First-principles data

Crystal & Space group & System & Theory & Remark & Result & measured \\
\hline
AlGaFe$_{4}$B$_{4}$ & Cmmm, #65 & in the ferromagnetic phase & SCAN & - & net magnetic moment μ 0.60 μB/atom & - \\
Ba3Ti2SnO9 & Pmm2 & - & vdW-DF-C09 & doubtful: it includes the strain energy of another functional's geometry & heat of formation -3.26 eV atom⁻¹ & - \\
SnCl$_{4}$ & P2/c, #13 & +1.6% isotropic strain within the (001) plane & PBE+D3(BJ) & doubtful & hole eff. mass (directional harmonic avg.) 2.318 m₀ & - \\
ScMgKN$_{2}$ & P-4m2, #115 & - & DFT (r2SCAN) & - & hole eff. mass (directional harmonic avg.) 1.696 m₀; Hill shear modulus 23.57 GPa; isotropic Young's modulus in the Voigt–Reuss–Hill (VRH) scheme 61.22 GPa; elastic modulus C$_{11}$ 133.9 GPa; elastic modulus C$_{12}$ 58.23 GPa & - \\
Ga$_{2}$InScO$_{6}$ & R3, #146 & -1.2% [1-100] uniaxial strain & MACE-MPA-0 (machine-learned potential) & - & mean atomic volume 11.2 Å³/atom & - \\
Pd$_{2}$GeSi & Pmn2$_{1}$, #31 & - & PET-OMat-S (machine-learned potential) & - & Hill shear modulus 44.81 GPa; isotropic Young's modulus in the Voigt–Reuss–Hill (VRH) scheme 121.0 GPa & - \\
MoWS$_{4}$ & C2/m, #12 & under an applied pressure of 3 GPa & PBE+D3(BJ) & - & length of lattice vector a 24.10 Å; cell length b 3.127 Å; c-axis lattice parameter 5.417 Å; theoretical density 6.814 g/cm^3; mean nearest-neighbour distance 2.393 Å; shortest W–neighbor distance in the first coordination shell 2.391 Å & - \\
hcp Co & - & - & DFT (PBEsol) & - & ρ × λ (directional average) 6.015 10⁻¹⁶ Ω m²; resistivity–mean free path product in the basal plane 7.010 10⁻¹⁶ Ω m²; ρλ product along [001] 4.686 10⁻¹⁶ Ω m² & Co (P63/mmc): product of resistivity and mean free path = 12.2 10⁻¹⁶ Ω m² (film, by Fuchs' model, Fuchs-Sondheimer fit of resistivity against thickness) \\